crystal & symmetry & case & measured & method & remark & result \\
\hline
KVN$_{2}$ & Fd$\bar{3}$m, #227 & - & - & HSE06 & - & bulk modulus K 119 GPa \\
cubic Sr2NiWO6 & Fm-3m & - & Sr2NiWO6 (I4/m): optical gap 3.17 eV (from a Tauc plot for direct transitions, at room temperature, by diffuse reflectance, on a powder) & r²SCAN & - & computed bandgap energy 2.5 eV \\
Ag$_{2}$S$_{3}$ & Fdd2, #43 & - & - & PBEsol & - & unit cell dimension a 12.06 Å; lattice parameter b 16.36 Å; unit-cell edge length c 4.518 Å; crystallographic density D$_{x}$ 4.648 g/cm3; avg. NN distance r$_{NN}$ 2.223 Å \\
GeSe2 & P63/mmc & - & - & vdW-DF3-opt1 & - & volume 22 Å³ per atom \\
Ta$_{5}$Rh & Cmmm, #65 & +2% strain applied along the [100] axis & - & PBEsol & doubtful: the average over energy may be far from the value at the Fermi level itself, and can even change the other way & N(E) within ~0.2 eV of E$_{F}$ 0.699 states/eV per atom \\
RbCu4Bi3 & P4/mmm & - & - & PBEsol & - & E$_{form}$ 0.1 eV atom⁻¹ \\
Cu$_{2}$ZnO$_{4}$ & Fd$\bar{3}$m, #227 & - & - & PBEsol & doubtful: the run may have ended in a false, metastable or unconverged electronic or spin state & volume 10 Å³ per atom \\
C$_{2}$N$_{2}$O$_{6}$S$_{2}$ & C2/c, #15 & at p = 3 GPa & - & HSE06+D3(BJ) & - & computed bandgap energy 5.3 eV \\
CsCdCoH6 & P312 & at 6 GPa & - & HSE06 & - & volume 12 Å³ per atom \\
CaFeSi$_{2}$ & Cmcm, #63 & - & - & BEEF-vdW & - & magnetic moment 0.0 μB per atom \\
HgPb3Se2Te2 & Cmmm & +2.4% biaxial strain in the (010) plane, other dimensions held & - & r²SCAN & doubtful & E$_{strained}$ − E$_{unstrained}$ 14.16 meV atom⁻¹ \\
LiIBr2 & R-3m & - & - & PBEsol+SOC & - & computed E$_{g}$^dir 0.560 eV \\